First-principles data

Compound & Space group & Method & Elastic constant C33 [GPa] & Elastic constant C44 [GPa] & Elastic constant C66 [GPa] & experiment \\
\hline
L12 NbRh₃ & - & r2SCAN0 & 501 & 211 & 211 & - \\
LuNi2B2C & I4/mmm & r2SCAN+D3 & 343 & 63.1 & 162 & C33 = 306.8 GPa (77 K, ultrasonic phase method), C44 = 59.7 GPa (77 K, ultrasonic phase method), C66 = 157.1 GPa (77 K, ultrasonic phase method) \\
orthorhombic ZnSb & Pbca & BEEF-vdW & 77.1 & 19.0 & 27.5 & - \\
trippkeite CuAs₂O₄ & - & vdW-DF2 & 122 & 7.8 & 18.0 & - \\